Simulation summary

Task: estimate the r2SCAN result for monoclinic Sn₄ZnPbS₂Te₄ (space group Cm, #8).
Answer: E_f -0.38 eV atom⁻¹

Task: estimate the HSE06 result for MoSiB4 (space group Immm).
Answer: computed bandgap 0.00 eV

Task: estimate the PBEsol result for trigonal AlGeO₃ (space group P3̄1m, #162).
Answer: c13 66.79 GPa, c33 201.8 GPa, c44 43.83 GPa, polycrystalline Poisson's ratio ν (Hill average) 0.278, longitudinal wave speed cL in a polycrystal 7.459 km/s and polycrystalline transverse sound velocity 4.137 km/s

Q: What does HSEsol+SOC give for orthorhombic MgHgBeS₃ (space group Imm2, #44) (biaxially strained by -1.5% in the (001) plane)?
A: The computed bandgap is 2.57 eV.

Task: estimate the r2SCAN result for tetragonal Na₂Fe₂OS₂ (space group I4/mmm, #139).
Answer: density ρ 3.509 g/cc, ⟨dNN⟩ 2.313 angstrom, unit-cell parameter a 4.005 angstrom, cell parameter along the c axis 14.03 angstrom and S-site bond length averaged over the 9 nearest neighbours 2.789 angstrom
Experimentally, it has a = 4.042, c = 14.073 Å (powder diffraction).

Q: What does r2SCAN give for tetragonal SrAc₂S₂H₄ (space group I4/mmm, #139) (remark: without LO-TO splitting)?
A: The highest optical phonon frequency at Γ is 1039 cm⁻¹.

Q: What does HSE06 give for tetragonal CaTiN₂ (space group P4/nmm, #129) (at the lattice parameters of CaHfN₂)?
A: The computed bandgap is 2.06 eV.

Q: What does r2SCAN give for monoclinic Al₄Sb₃N (space group Cm, #8) (remark: doubtful: the cell and its end members may not have kept one structure)?
A: The energy of mixing ΔE_mix (reference states: AlN and AlSb, both in space group P63mc) is 429.5 meV atom⁻¹.

Task: estimate the N12 result for orthorhombic FrCs₃I₄ (space group Cmmm, #65).
Answer: arithmetic mean of the Voigt and Reuss shear moduli 3.93 GPa, isotropic Young's modulus in the Voigt–Reuss–Hill (VRH) scheme 10.05 GPa, polycrystalline Poisson's ratio ν (Hill average) 0.279, longitudinal wave speed cL in a polycrystal 1.819 km/s and polycrystalline transverse sound velocity 1.007 km/s

Task: estimate the M06-HF result for trigonal Ag₂InGaO₄ (space group P3̄m1, #164).
Answer: computed lowest direct bandgap 10.75 eV

Q: What does r2SCAN give for InGa4As2Sb3 (space group Imm2) (-1% biaxial strain in the (001) plane)?
A: The volume is 27.2 Å^3/atom.

Q: What does r2SCAN give for monoclinic AlGaSb₂O₈ (space group P2, #3) ((001) biaxial strain, ε∥ = +1%, ε⊥ = 0) (remark: without LO-TO splitting)?
A: The highest optical phonon frequency at Γ is 770 cm⁻¹.